Calculated properties

MACE-MPA-0 (machine-learned potential) predicts that ordered Ga₀.₇₅Al₀.₂₅P (P3m1) (+1% [0001] uniaxial strain) has a volume per atom of 21.1 Å³ per atom.
LDA gives SnSSe (P3m1) a volume per atom of 23.6 Å³ per atom.
PET-MAD-S 1.6 (machine-learned potential) gives PbFCl-type lanthanum sulfofluoride a volume per atom of 19.1 Å³ per atom. In experiments on it, the volume is 19.09 Å³/atom (diffraction).
rigid-ion Morse (force field) gives strontium calcium tin oxide (Sr₂CaSn₃O₉) (P4/mmm) (at 4.5 GPa) a volume per atom of 12.9 Å³ per atom.
GGA-PBE predicts that ruthenium cobalt nickel silicide (Ru₂Co₂NiSi₁₀) (R3m) has a volume per atom of 13.8 Å³ per atom.
GGA-PBE predicts that cobalt nickel silicide (Co₃Ni₂Si₁₀) (C2/m) ((001)-plane biaxial strain: -1.2%) has a volume per atom of 12.8 Å³ per atom.
GGA-PBE gives InGaAlP3 (P3m1) (P3m1 order with 17% unlike pairs) a volume per atom of 22.6 Å³ per atom.
GGA-PBE predicts that SnGeSi (P3m1) has a volume per atom of 26.7 Å³ per atom.
GFN1-xTB (tight binding) predicts that ordered CoGe₀.₂₅Si₀.₇₅ (P2₁) (at 10 GPa) has a volume per atom of 11.1 Å³ per atom.
MACE-MPA-0 (machine-learned potential) gives cobalt nickel tin sulfide (Co₂NiSn₂S₂) (C2/m) (+1% [001] uniaxial strain) a volume per atom of 15.9 Å³ per atom.
LDA predicts that WReS₂Se₂ (Pm) ((001)-plane biaxial strain: +4.5%) has a volume per atom of 19.0 Å³ per atom.
PET-OMat-S (machine-learned potential) predicts that chromic sulfide (R3̄) has a volume per atom of 17.1 Å³ per atom.
optB88-vdW predicts that trigonal tellurium has a volume per atom of 34.3 Å³ per atom. Experiment gives Te (P3121) a volume of 33.94 Å³/atom (diffraction).
PET-MAD-S 1.6 (machine-learned potential) gives BaBPF10 (P-62m) a volume per atom of 14.8 Å³ per atom.
GGA-PBE gives fluorite cadmium difluoride (Fm3̄m) a volume per atom of 13.8 Å³ per atom. As measured, it has a volume of 13.03 Å³/atom (diffraction).
GGA-PBEsol gives ordered In₀.₅Al₁.₅O₃ (Pm) a volume per atom of 14.5 Å³ per atom.
PET-OMAD-S (machine-learned potential) gives gallium monoarsenide (-3% [111] uniaxial strain) a volume per atom of 22.3 Å³ per atom. In experiments on unstrained GaAs (F-43m), the volume is 22.59 Å³/atom (diffraction).
r²SCAN gives Zr4AgCu (C2/m) (+0.75% uniaxial strain along [010]) a volume per atom of 20.4 Å³ per atom.
GGA-PBEsol gives Ga2NP (P3m1) (+3% biaxial strain in the (0001) plane) a volume per atom of 16.1 Å³ per atom.
PET-OMat-S (machine-learned potential) predicts that indium gallium aluminum antimonide (InGaAlSb₃) (P3m1) ((0001)-plane biaxial strain: +0.5%) has a volume per atom of 32.5 Å³ per atom.
GGA-PBE gives Cu3AsS4 (Pmn21) (+1% biaxial strain in the (001) plane) a volume per atom of 19.1 Å³ per atom. Experiment gives unstrained Cu3AsS4 (Pmn21) a volume of 18.27 Å³/atom (diffraction).
GGA-PBEsol predicts that magnesium titanium trioxide (C2/c) has a volume per atom of 11.4 Å³ per atom. As measured, MgTiO3 (R-3) has a volume of 10.25 Å³/atom (diffraction).
SevenNet-0 (machine-learned potential) gives ordered Hf₀.₅Zr₀.₅O₂ (P4̄m2) ((001)-plane biaxial strain: +1%) a volume per atom of 11.7 Å³ per atom.
GGA-PBE gives BaSrZr2O6 (Cmcm) (-0.8% biaxial strain in the (001) plane) a volume per atom of 14.5 Å³ per atom.
PET-OMat-S (machine-learned potential) gives LiBeBi (P4/nmm) a volume per atom of 19.0 Å³ per atom.
PET-OMat-S (machine-learned potential) gives Ge₃Hf₃N₈ (P6̄) a volume per atom of 14.9 Å³ per atom.
GGA-PBEsol gives TiNiZn₂ intermetallic (P4/mmm) a volume per atom of 13.2 Å³ per atom.
MEAM (force field) predicts that MnFe₂ intermetallic (C2/m) (-1.2% [001] uniaxial strain) has a volume per atom of 12.0 Å³ per atom.
GGA-PBE predicts that Y₂HfGeO₇ (Cm) (+1.6% [010] uniaxial strain) has a volume per atom of 15.5 Å³ per atom.
GGA-PBE gives Y2Co3P4 (Ibam) a volume per atom of 15.1 Å³ per atom.
PET-MAD-S 1.6 (machine-learned potential) predicts that L10 CuNi (P4/mmm) has a volume per atom of 10.8 Å³ per atom.
SevenNet-0+D3(BJ) (machine-learned potential) predicts that Y₂OTe₂ (P6̄m2) (-2% [0001] uniaxial strain) has a volume per atom of 26.7 Å³ per atom.